We ran r²SCAN+rVV10 on ZrS2 (space group R-3m, #166) (remark: without LO-TO splitting) and found that its maximum zone-center phonon frequency (no LO-TO splitting) is 353 cm⁻¹. Experimentally, ZrS2 (P-3m1) has a highest zone-centre phonon of 335 cm⁻¹ (Raman at room temperature).
When ordered Ga0.25Al0.75Sb (space group P-43m, #215) is calculated with r²SCAN+rVV10 (remark: without LO-TO splitting), the maximum zone-center phonon frequency (no LO-TO splitting) is 336 cm⁻¹.
We ran r2SCAN on RbReO3S (space group P21/c) (remark: has imaginary modes; without LO-TO splitting) and found that its maximum zone-center phonon frequency (no LO-TO splitting) is 979 cm⁻¹.
We ran r²SCAN+U on MnGeO3 ilmenite (remark: without LO-TO splitting) and found that its maximum zone-center phonon frequency (no LO-TO splitting) is 699 cm⁻¹.
We ran r²SCAN+U on MnAl2O4 spinel (space group Fd-3m, #227) (remark: without LO-TO splitting) and found that its maximum zone-center phonon frequency (no LO-TO splitting) is 780 cm⁻¹. When it is measured, the highest zone-centre phonon is 775 cm⁻¹ (single crystal, Raman).
When AgSb2TeSe3 (space group R-3m, #166) is calculated with r²SCAN+rVV10 (remark: without LO-TO splitting), the maximum zone-center phonon frequency (no LO-TO splitting) is 207 cm⁻¹.
When NiRuF5 (space group C2/c, #15) is calculated with r²SCAN+U (remark: has imaginary modes; without LO-TO splitting), the maximum zone-center phonon frequency (no LO-TO splitting) is 590 cm⁻¹.
When TlErS2 (space group R-3m) is calculated with r²SCAN+rVV10 (remark: without LO-TO splitting), the maximum zone-center phonon frequency (no LO-TO splitting) is 283 cm⁻¹.
We ran r2SCAN on Li3Y3HfS8 (space group R-3m) (remark: without LO-TO splitting) and found that its maximum zone-center phonon frequency (no LO-TO splitting) is 319 cm⁻¹.
When In4S3 (space group Pnnm, #58) is calculated with r²SCAN+rVV10 (remark: without LO-TO splitting), the maximum zone-center phonon frequency (no LO-TO splitting) is 299 cm⁻¹.
When kukharenkoite Ba2Ce(CO3)3F is calculated with r²SCAN+U (remark: without LO-TO splitting), the maximum zone-center phonon frequency (no LO-TO splitting) is 1509 cm⁻¹.
When La2InAlO6 (space group P2_1/c, #14) is calculated with r2SCAN (remark: without LO-TO splitting), the maximum zone-center phonon frequency (no LO-TO splitting) is 685 cm⁻¹.
When NH4Ga(NH3)F4 (space group C2/m, #12) is calculated with r²SCAN+rVV10 (remark: has imaginary modes; without LO-TO splitting), the maximum zone-center phonon frequency (no LO-TO splitting) is 3576 cm⁻¹.
When Ca2AgSbO6 (space group P2_1/m, #11) is calculated with r2SCAN (remark: without LO-TO splitting), the maximum zone-center phonon frequency (no LO-TO splitting) is 726 cm⁻¹.
We ran r2SCAN on Ba3Ga10GeO20 (space group C2/m, #12) (remark: without LO-TO splitting) and found that its maximum zone-center phonon frequency (no LO-TO splitting) is 825 cm⁻¹.
When TiSnNbO6 (space group P-31c, #163) is calculated with r²SCAN+U (remark: without LO-TO splitting), the maximum zone-center phonon frequency (no LO-TO splitting) is 635 cm⁻¹.
When BaSrTi2O6 (space group I4mm, #107) is calculated with r2SCAN (remark: has imaginary modes; without LO-TO splitting), the maximum zone-center phonon frequency (no LO-TO splitting) is 803 cm⁻¹.
We ran r²SCAN+U on AgFeSi2O6 (space group C2/c, #15) (remark: without LO-TO splitting) and found that its maximum zone-center phonon frequency (no LO-TO splitting) is 1034 cm⁻¹.
We ran PBEsol+U on AgSnF6 (space group P-1, #2) (remark: without LO-TO splitting) and found that its maximum zone-center phonon frequency (no LO-TO splitting) is 582 cm⁻¹.
When Sr2NiMoO6 (space group I4/m, #87) is calculated with r²SCAN+U (remark: without LO-TO splitting), the maximum zone-center phonon frequency (no LO-TO splitting) is 819 cm⁻¹.
We ran r2SCAN on Tb3Mn2C6 (space group P63/m) (remark: without LO-TO splitting) and found that its maximum zone-center phonon frequency (no LO-TO splitting) is 1360 cm⁻¹.
We ran r2SCAN on Y2CuB4O10 (space group P2_1/c, #14) (remark: without LO-TO splitting) and found that its maximum zone-center phonon frequency (no LO-TO splitting) is 1118 cm⁻¹.
When SrGe4O9 (space group P321, #150) is calculated with r2SCAN (remark: without LO-TO splitting), the maximum zone-center phonon frequency (no LO-TO splitting) is 919 cm⁻¹.
When CsZn2(BO3)Cl2 (space group R32, #155) is calculated with r2SCAN (remark: without LO-TO splitting), the maximum zone-center phonon frequency (no LO-TO splitting) is 1256 cm⁻¹.